crystal  space group  case  functional  remark  result  measured
HfRh2Sc2  P-3m1, no. 164  -  LDA  without LO-TO splitting  highest-frequency Γ mode without LO–TO splitting 250 cm^-1  -
NiAs-type niobium monosulfide  P63/mmc, no. 194  -  r²SCAN  -  atomic volume 16 Å3/atom  volume 15.42 Å³/atom (diffraction)
CsO4OsRb  I-4, no. 82  -  r²SCAN  -  static k value 5  -
BiNaSe2  R-3m, no. 166  -  HSE06  -  calculated Eg 1.7 eV  -
Ca6O8Sn  Fm-3m, no. 225  at 4.5 GPa  HSE06  -  calculated minimum direct band gap 5.081 eV  -
CdLi2S4Sn  I-42m, no. 121  -  RS-DDH  -  calculated minimum direct band gap 3.438 eV  CdLi2S4Sn (Pmn21): band gap 3.26 eV (powder, diffuse reflectance)
PSc2Se  R-3m, no. 166  -  r²SCAN  -  ΔEf -1.9 eV atom⁻¹  -
Ba6In4AsP7  P1  -  r²SCAN  -  average high-frequency dielectric constant 8.517; long-wavelength index of refraction (isotropic average) 2.918  -
AlB2-type ScZn2  -  -  HSE06  without LO-TO splitting  highest-frequency Γ mode without LO–TO splitting 217 cm^-1  -
FeMn2Si  F-43m, no. 216  -  r²SCAN  not the ground state  calculated Eg 0.0 eV  -
PbGe5C2  Pmm2  -  HISS+SOC  -  atomic volume 18 Å3/atom  -
Au2B  Pnnm, no. 58  -  r²SCAN  -  atomic volume 16 Å3/atom  -
Fe4HfPd  F-43m, no. 216  -  WC  -  ΔEf -0.2 eV atom⁻¹  -
Ge5Si  I-4m2, no. 119  (001)-plane biaxial strain: +0.8%  B3PW91  doubtful: the k-mesh, or the interpolation on it, may be too coarse  calculated minimum direct band gap 1.281 eV  -
AgCd2GaS4  I-42m  -  vdW-DF3-opt2  -  electron effective mass m* 0.11 m₀  -
D019 WIr3  P63/mmc  -  HSE06  -  density of states within about 0.4 eV of the Fermi energy 0.409 states/eV per atom  -